Simulation summary

Sc3AlN4 (P2/c)
functional: TPSS
remark: doubtful: it includes the strain energy of another functional's geometry
E_f: -1.8 eV atom⁻¹

coesite (silicon(IV) oxide) (C2/c), Ga_Si (site 2 of 2), 1 out of 8
functional: PBEsol+D3(BJ)
calculated maximum bandgap in the neighbourhood of the Fermi energy: 5.088 eV
calculated HOMO-LUMO gap: 0.000 eV
observed: undoped SiO2 (quartz, P3121): band gap 9.0 eV (approximate)

NaLaO2 (R-3m), (11-20) surface, 5.5 Å film
functional: PBE+D3
remark: doubtful: it includes the strain energy of another functional's geometry
surface energy σ: 1.5 J m-2

La2LuScO6 (R3)
functional: SevenNet-l3i5 (machine-learned potential)
B_0: 104 GPa

CuNi (P4/mmm)
functional: MEAM (force field)
volume: 11 Å³/atom

Sb4Se3Te3 (Cm), sheet, 1 layer
functional: DFT (LDA)
remark: doubtful
CBM depth below vacuum: 4.5 eV

WMoN2(11-20) slab (P3m1), thickness t = 7.2 Å
functional: DFT-r2SCAN
DOS within ~0.2 eV of E_F: 0.402 states/eV per atom

Cd3S2Te (P3m1), Vac_Cd[0] (next to 1 S and 3 Te), 24-atom supercell, -3% in-plane biaxial strain, (0001)-oriented in the ordered crystal's frame
functional: PBEsol0
remark: doubtful
net magnetic moment of the simulation cell (spin only): 0.500 μB
largest atomic spin magnetic moment: 0.097 μB

Al5PAs3Sb (P1), Vac_Al[0] (next to 1 As, 1 P and 2 Sb), 30 atoms per supercell, pure elements as reference
functional: DFT-PBEsol
E_f: 2.7 eV

Sn4TeS3Se4 (P3m1), sheet, 1 layer
functional: HSE06@PBE
calculated energy gap: 1.3 eV

Ru2FeSn (Fm-3m)
functional: WC
DOS within ~0.2 eV of E_F: 0.631 states/eV per atom
average Fermi velocity: 3.468 10⁵ m/s
spin polarization near the Fermi level: 62.44 %
largest atomic spin magnetic moment: 3.056 μB
observed: ordered moment 3.16 μB (for Fe, at 15 K, by neutron diffraction, on a powder)

MgZnO2(11-20) slab (P3m1), thickness t = 4.9 Å
functional: optB86b-vdW
calculated energy gap: 2.2 eV
observed: MgZnO2 (alloy, P63mc): band gap 4.5 eV (film)

L10-ordered MnGa(110) slab, thickness t = 9.4 Å
functional: DFT (LDA)
work function Φ: 4.7 eV

NaCl-type barium monoselenide(110) slab, thickness t = 4.7 Å
functional: DFT-PBE
surface energy σ: 0.5 J m-2

Sb2Ge3O9, Al_Ge in a sheet, 1 out of 6
functional: DFT-r2SCAN
net magnetic moment of the simulation cell (spin only): 1 μB
largest atomic spin magnetic moment: 0.242 μB

Ga2AlAs3(010) slab (Imm2), thickness t = 18.3 Å
functional: DFT-PBE
mean nearest-neighbor separation: 2.481 angstrom
film thickness (nucleus to nucleus): 16.73 angstrom
minimum interatomic distance: 2.463 angstrom

Zr3Al, (111)-oriented slab, ~8 Å thick, outermost Al replaced by Cd
functional: DFT-PBEsol
work function Φ: 4.1 eV

SnGeSe4 (C2/m)
functional: HSEsol
remark: doubtful: the step to a band edge, which was taken from another method's bands, may not hold here
calculated energy gap: 0.6 eV

silver sesquioxide (Ag2O3) (Fdd2), Vac_O[0] (3-fold site), 30-site supercell, μ_Ag at the Ag-rich limit
functional: DFT (LDA)
remark: doubtful: it includes the strain energy of another functional's geometry
E_f: 1.4 eV

GeCu2O4 (Fddd), Sb_Cu, 1 out of 8
functional: DFT-PBEsol
remark: doubtful
ΔE_sub: -0.2 eV

Si2CGe(11-20) slab (R3m), thickness t = 5.3 Å
functional: DFT-PBE
DOS within ~0.2 eV of E_F: 0.488 states/eV per atom

ZrSnS2Se2 (Pm), isolated sheet, 2-layer stack
functional: PBE+D3(BJ)
remark: doubtful
work function Φ: 5.9 eV

chalcopyrite CdSiAs2 (I-42d), (110) surface, 4.2 Å film
functional: HSE06@PBE
CBM depth below vacuum: 4.1 eV
observed: CdSiAs2 (chalcopyrite, I-42d): electron affinity 3.85 eV

thortveitite-type scandium pyrosilicate(110) slab, thickness t = 15.2 Å
functional: DFT-PBEsol
CBM depth below vacuum: 3.1 eV

La2NbCrGe6 (P-3m1)
functional: DFT-PBEsol
volume: 19 Å³/atom

NbSiAs(100) slab (P4/nmm), thickness t = 10.4 Å
functional: DFT (LDA)
work function Φ: 4.7 eV

Ge2SiN4 (I-42d), B_Ge, 1 out of 8
functional: MACE-MPA-0 (machine-learned potential)
ΔE_sub: -0.2 eV

bismuth(III) bromide (BiBr3) (C2/m)
functional: r2SCAN+D3(BJ)
electron band mass: 0.67 mₑ

SnGe5Si2 (P3m1)
functional: DFT-PBEsol
DOS within ~0.4 eV of E_F: 0.090 states/eV per atom

ZrSn2SeS5, sheet
functional: HSE03
remark: doubtful: it includes the strain energy of another functional's geometry
alloy formation energy referenced to the corresponding ZrSn2S6 and ZrSn2Se6 sheets: -5.004 meV atom⁻¹

Ag2GaAlO4 (P-3m1), Sn substituting for Ga, 1 in 4
functional: DFT-PBEsol
ΔE_sub: 2.0 eV

Ca2HfGeO6 (Fm-3m)
functional: DFT-PBE
remark: doubtful
hole effective mass (harmonic mean over directions): 1.201 mₑ